Computed values

Formula	Space group	System	Functional	Remark	Result	experimental value
SiC (silicon carbide)	P3m1	-	DFT (LDA)	-	volume 10 Å³/atom	SiC (R3m): volume 10.33 Å³/atom (diffraction)
Al<sub>2</sub>AsSb	P-4m2	-	PET-MAD-S 1.6 (machine-learned potential)	without LO-TO splitting	highest zone-center phonon frequency 358 cm-1	-
InGaNAs	R3m	-	SevenNet-0 (machine-learned potential)	-	formation energy 0.2 eV/atom	-
Ag<sub>2</sub>FeF<sub>5</sub>	I4<sub>1</sub>/amd	-	DFT (r2SCAN)	-	largest spin moment on one atom 4.130 μB	-
Ru3NiRh2Al6	Cmmm	-	TPSS	-	density of states within about 0.4 eV of the Fermi level 0.408 states/eV per atom	-
CsRbBr<sub>2</sub>	R-3m	-	PBE+D3	-	volume 48 Å³/atom	-
ReSSe	P-3m1	-	PW91	-	theoretical band gap 0.0 eV	ReSSe (alloy, P-1): optical gap 1.39 eV (exciton peak in optical absorption)
CaC2-type barium peroxide	-	-	MACE-MPA-0+D3(BJ) (machine-learned potential)	-	volume 17 Å³/atom	volume 16.52 Å³/atom (diffraction)
TiSiO<sub>4</sub> (titanium orthosilicate)	Cmmm	-	DFT (PBE)	-	mean electron effective mass 0.81 m_e	-
W<sub>3</sub>NbS<sub>6</sub>Se<sub>2</sub>	P3m1	-	GFN1-xTB (tight binding)	-	lowest optical phonon at the zone centre (negative if imaginary) 10.77 cm⁻¹	-
CrNi15Al4	P4/mmm	-	DFT (PBE)	-	formation energy -0.4 eV/atom	-
baddeleyite (zirconia)	-	biaxially strained by +1.6% in the (010) plane	GLLB-SC	doubtful	mean electron effective mass 2.82 m_e	-
Cs<sub>2</sub>SnCl<sub>6</sub> (cesium hexachlorostannate)	Fm-3m	at p = 1 GPa	CHGNet 0.3.0 (machine-learned potential)	-	volume 32 Å³/atom	Cs2SnCl6 (Fm-3m) at ambient pressure: volume 30.77 Å³/atom (diffraction)
In<sub>2</sub>Ga<sub>2</sub>P<sub>3</sub>As	R3m	under uniaxial strain of +3% in the [0001] direction	GFN1-xTB (tight binding)	-	volume 25 Å³/atom	-
alpha-tin	Fd-3m	-	GFN1-xTB (tight binding)	-	bulk modulus 59 GPa	bulk modulus 42.6 GPa (α (diamond cubic))
Mg<sub>2</sub>YNbO<sub>6</sub>	Cc	-	DFT (r2SCAN)	doubtful	hole mass (harmonic mean over directions) 3.860 m_e	-
WMoSSe3	P3m1	+4.5% shear strain between [1-100] and [11-20]	r2SCAN+rVV10	-	theoretical band gap 1.0 eV	-
InGa7P8	P3m1	+3% biaxial strain in the (0001) plane	DFT (LDA)	doubtful	energy relative to the unstrained cell 20.79 meV/atom	-
Zr3TaAl2C2	P3m1	+0.75% uniaxial strain along [0001]	LAK	-	density of states within about 0.2 eV of the Fermi level 0.334 states/eV per atom	-
CdZnS2	Ima2	-3% biaxial strain in the (100) plane	Stillinger-Weber (force field)	-	energy relative to the unstrained cell 18.75 meV/atom; mean in-plane stress, positive in tension -4.779 GPa	-
ZrFe<sub>4</sub>Al<sub>8</sub>	I4/mmm	ferromagnetic (110) sheets with alternating magnetization	DFT (PBEsol)	-	density of states within about 0.4 eV of the Fermi level 0.546 states/eV per atom; largest spin moment on one atom 1.260 μB; energy relative to the ferromagnetic start 3.80 meV per Fe atom	-
TiTaNbCo<sub>9</sub>	P4mm	biaxially strained by -0.8% in the (100) plane	MACE-MPA-0 (machine-learned potential)	-	energy relative to the unstrained cell 1.396 meV/atom; mean in-plane stress, positive in tension -2.353 GPa	-
HfZrO4	R-3m	at 1.5 GPa	DFT (PBEsol)	without LO-TO splitting	highest zone-center phonon frequency 594 cm-1	-
Zr<sub>3</sub>Bi	P6<sub>3</sub>/mmc	-	DFT (PBEsol)	-	volume 22 Å³/atom	-
MnFe<sub>3</sub>PdNi<sub>3</sub>	P4mm	-	PET-OMat-S (machine-learned potential)	-	volume 12 Å³/atom	-
Bi2FeAlO6	R3	+2.25% shear strain between [1-100] and [0001]	DFT (PBEsol)	doubtful	mean electron effective mass 5.19 m_e	-
high quartz (silica)	-	biaxially strained by +1.2% in the (10-10) plane	DFT (r2SCAN)	-	energy relative to the unstrained cell 2.539 meV/atom; mean in-plane stress, positive in tension 2.668 GPa	-
ZrCrSb2	P-3m1	-	PW91	not the ground state	density of states within about 0.2 eV of the Fermi level 0.607 states/eV per atom; mean Fermi velocity 3.802 10⁵ m/s; spin polarisation near the Fermi level 28.69 %; largest spin moment on one atom 3.433 μB	-
CsAuAgCl3	Ama2	+3.6% biaxial strain in the (001) plane	DFT (PBE)	-	mean electron effective mass 0.99 m_e	-
Al<sub>2</sub>Pt	I4/mcm	-	DFT (LDA)	-	density of states within about 0.4 eV of the Fermi level 0.391 states/eV per atom	-
TaVC2	R-3m	-	PET-OMAD-S (machine-learned potential)	-	volume 10 Å³/atom	-
CoPdSbAs	Pmm2	-	DFT (r2SCAN)	-	lattice constant a 3.771 Å; lattice constant b 5.366 Å; lattice constant c 6.721 Å; density 8.841 g/cm³; mean distance to the nearest neighbour 2.493 Å; shortest distance from Pd to its first shell of neighbours 2.627 Å	-